Simulation summary

compound; symmetry; case; theory; cell volume per atom [A^3/atom]; measured
InNbO₃; R3̄; -; r2SCAN+rVV10; 16.8; -
zircon-type cerium(IV) orthosilicate; -; -; r2SCAN+rVV10; 12.6; volume 12.49 Å³/atom (diffraction)
Ta₄AsTe₄; P4/mcc; -; r2SCAN+rVV10; 29.8; -
NaLiBe₂F₆; P4₃2₁2; -; r2SCAN; 10.9; -
YP₂O₆F; Imma; -; r2SCAN; 15.6; -
Sm₂ZnGe₂; P4/mbm; -; r2SCAN; 22.4; -
magnesium monosulfide; P6₃/mmc; -; r2SCAN+rVV10; 20.9; MgS (Fm-3m): volume 17.61 Å³/atom (diffraction)
Ca₃Al₄Si₄; Immm; -; r2SCAN; 19.9; -
LiNiB; Cmcm; no spin; r2SCAN; 11.2; -
TiMo; Cmmm; -; PBE; 16.0; -
PdCu3N; Pm-3m; -; r2SCAN; 11.3; -
MoGeSi; I4/mmm; -; r2SCAN; 15.1; -
Bi2MoO6; Aea2; -; r2SCAN; 14.1; Bi2MoO6 (Pca21): volume 13.59 Å³/atom (diffraction)
thorium ditelluride; P4/nmm; -; r2SCAN+rVV10; 32.3; -
Lu₂MgPd₃; P4/mmm; -; PBEsol; 18.2; -
NiSiS; Pca21; -; r2SCAN; 13.9; -